Calculated properties

HSE06+D3 run on Hg₂CdGa₂Sn₆I₁₄Br₂Cl₈ (space group P-1) finished: calculated smallest direct band-gap energy Eg,dir = 2.52 eV, calculated density = 4.93 g cm⁻³
r2SCAN+rVV10 run on SnTe (space group Cmcm) finished: formation enthalpy = -0.26 eV atom⁻¹; vs experiment: SnTe (Fm-3m): formation enthalpy -61.9 kJ/mol (298.15 K)
hybrid DFT (HSE06) run on TlIn₂F₇ (space group Imm2) finished: calculated smallest direct band-gap energy Eg,dir = 5.09 eV, calculated band gap in the presence of spin-orbit coupling = 5.02 eV
r2SCAN+U run on Rb₈Mo₃O₁₂(AsO₄) (space group P-1) (remark: the magnetic order is undecided) finished: total magnetic moment per atom = 0.04 Bohr magnetons per atom
hybrid DFT (HSE06) run on MgTe (space group Pa-3) finished: calculated band-gap energy = 2.31 eV; vs experiment: MgTe (phase not stated): band gap 3.49 eV
DFT (r2SCAN) run on CaAu (space group Pnma), (210) slab finished: work function Φ = 3.05 eV
DFT (r2SCAN) run on Ba₇NiIr₈F₄₈ (space group P1) finished: formation enthalpy = -2.59 eV atom⁻¹
DFT (r2SCAN) run on CaGdO₂ (space group R-3m) finished: maximum magnetic moment on an individual atom = 6.95 μB, saturation magnetization = 0.00 T, magnitude of the spin polarization at the Fermi level = 0.00 %, energy change from FM to the most stable non-FM ordering = -30 meV per magnetic atom
hybrid DFT (HSE06) run on Ba2GaTaO6 (space group Fm-3m) finished: total magnetic moment per atom = 0.00 Bohr magnetons per atom
DFT (r2SCAN) run on KTe₂ (space group I4/mcm) finished: mean atomic volume = 37.2 Å^3/atom
r2SCAN+rVV10 run on CsBa₆Ti₃Ru₂O₁₈ (space group P-3m1) finished: total magnetic moment per atom = 0.00 Bohr magnetons per atom
DFT (r2SCAN) run on NaZr₆C₂ (space group R-3m), (0001) slab finished: surface energy per unit area = 0.33 J m-2
DFT (r2SCAN) run on Cs3KLi2(PO4)2 (space group P21/m) finished: total magnetic moment per atom = 0.00 Bohr magnetons per atom
DFT (r2SCAN) run on Ag7Au8As (space group I4/mmm) finished: modulus of rigidity = 24 GPa, Young's modulus E = 68 GPa
hybrid DFT (HSE06) run on CaGaAlSiN₄ (space group P3₁) finished: calculated band-gap energy = 4.25 eV
r2SCAN+U+rVV10 run on Co₂TaSbO₆ (space group P2₁) finished: total magnetic moment per atom = 0.00 Bohr magnetons per atom
DFT (r2SCAN) run on GaSnI₄ (space group C2/m) finished: bulk elastic modulus = 7 GPa
r2SCAN+rVV10 run on GaAlS3 (space group R3m) finished: mean atomic volume = 19.5 Å^3/atom
DFT (r2SCAN) run on BaSrCaH₂S₂ (space group I4mm) finished: calculated density = 3.37 g cm⁻³, energy above the lowest-energy combination of other phases = 71 meV per atom, cohesion energy = 3.97 eV atom⁻¹
DFT (r2SCAN) run on In₂(CN₂)₃ (space group P6₃22) finished: calculated density = 3.76 g cm⁻³, energy above the lowest-energy combination of other phases = 1 meV per atom, cohesion energy = 5.16 eV atom⁻¹
DFT (r2SCAN) run on CrSnF₇ (space group Imma) finished: maximum magnetic moment on an individual atom = 2.39 μB, saturation magnetization = 0.00 T, energy change from FM to the most stable non-FM ordering = -6 meV per magnetic atom
r2SCAN+rVV10 run on As₄O₆ (space group I-43m) finished: mean atomic volume = 19.1 Å^3/atom; vs experiment: As4O6 (P21/c): volume 16.56 Å³/atom (diffraction)
DFT (r2SCAN) run on Ti₂Ta₄C₅ (space group C2/m) finished: calculated band-gap energy = 0.00 eV
hybrid DFT (HSE06) run on Li₄HfZrO₆ (space group C2) finished: total magnetic moment per atom = 0.00 Bohr magnetons per atom
DFT (r2SCAN) run on MgSiO₃ (space group P-1) finished: mean atomic volume = 10.9 Å^3/atom; vs experiment: MgSiO3 (Pbca): volume 10.41 Å³/atom (diffraction)
HSE06 (on a learned potential's structures, which DFT didn't relax again where its forces were small, with any size correction from that potential's own relaxations, and in HSE06's lattice) run on TiO₂ (space group P2₁/c), ion: O, by: vacancy, directions: 1 finished: O vacancy migration barrier along the lowest-energy path (HSE06) = 1.23 eV
hybrid DFT (HSE06) run on BP (space group P6₃mc) finished: calculated smallest direct band-gap energy Eg,dir = 3.79 eV, calculated density = 3.00 g cm⁻³; vs experiment: BP (F-43m): smallest direct gap 4.25 eV (film, photo- and electroreflectance); BP (cubic, F-43m): density 2.97 g/cm³
band alignment (HSE06, as a correction to r2SCAN+rVV10) run on Nb₂SeS₅ (space group P-1), (001) slab, against: TiO2 finished: HSE06 conduction band offset at the most stable surface relative to rutile TiO₂ = 0.65 eV, energy barrier for hole transfer from rutile-phase TiO₂ calculated with HSE06 = -2.97 eV, limiting carrier injection barrier from rutile TiO₂ (HSE06) = -2.97 eV
hybrid DFT (HSE06) run on ZnBeSnGeN₄ (space group Pc) finished: calculated band-gap energy = 2.84 eV
RPBE run on Zr₂Ni₃Pd₃ (space group P3m1), (0001) slab, slab: large finished: ΔE_H (RPBE) = -0.46 eV, CO adsorption energy (RPBE) = -0.97 eV, E_ads(H) − E_ads(CO) (RPBE) = 0.50 eV
DFT (r2SCAN) run on ZnAlTaO₅ (space group Cc) finished: bulk elastic modulus = 167 GPa
DFT (r2SCAN) run on RhZnP (space group Pnma), (001) surface finished: surface energy per unit area = 1.02 J m-2